compound	symmetry	case	theory	V/N [A^3/atom]	experimental value
BaSO3	P21/m	-	DFT-r2SCAN	16	-
Ba2TiSnO6	P4mm	biaxially strained by -1% in the (001) plane	PET-MAD-S 1.6 (machine-learned potential)	13	-
Ir3Co5	Fmm2	-3.6% biaxial strain in the (100) plane	DFT-PBEsol	11	-
Si7C	Amm2	-	DFT-PBE	18	-
rock salt CaO	Fm-3m	-	rigid-ion Morse (force field)	14	volume 13.97 Å³/atom (293 K, diffraction)
In2O	Pn-3m	-	optB88-vdW	24	-
ZrCd	P4/nmm	-	DFT-PBEsol	21	-
GeBi4Te7	P-3m1	biaxially strained by +0.5% in the (0001) plane	GFN1-xTB (tight binding)	29	-
Hf2Ti2CN3	Pmm2	+1.5% biaxial strain in the (010) plane	PET-OMAD-S (machine-learned potential)	11	-
CuInTe2	C2/m	-	MACE-MPA-0 (machine-learned potential)	25	CuInTe2 (I-42d): volume 29.33 Å³/atom (diffraction)
VTaGe4	Pmc21	+2% uniaxial strain along [001]	SevenNet-0 (machine-learned potential)	16	-
RhPt	R-3m	+0.8% biaxial strain in the (0001) plane	DFT-PBEsol	14	-
TaGe	F-43m	-	SevenNet-0 (machine-learned potential)	24	-
ScSn3Ge4	Pm-3m	-	DFT (LDA)	23	-
CaAuGe	P-62m	-	PET-OMAD-S (machine-learned potential)	20	CaAuGe (Pnma): volume 20.76 Å³/atom (diffraction)
PbSn4Se5	I4/mmm	-	SCAN	27	-
B2 RuAl	-	-1.2% [110] uniaxial strain	DFT-r2SCAN	13	unstrained RuAl (Pm-3m): volume 13.39 Å³/atom (diffraction)
trigonal Se	P3_221	at p = 6 GPa	PBE+D3(BJ)	21	Se (P3121) at ambient pressure: volume 27.26 Å³/atom (diffraction)
cubic perovskite PbGeO3	-	+1% [001] uniaxial strain	vdW-DF-cx	12	unstrained PbGeO3 (R-3): volume 17.08 Å³/atom (293 K, diffraction)
In3AlO6	R3	-	DFT-r2SCAN	12	-
Zr4C3N	Pm-3m	-	DFT-PBEsol	13	-
CoPtGeSi	P2_1	-	PET-OMat-S (machine-learned potential)	14	-
NbW3Mo2	Amm2	-	DFT-PBEsol	16	-
GeSi5N8	Pm	-	MACE-MPA-0 (machine-learned potential)	11	-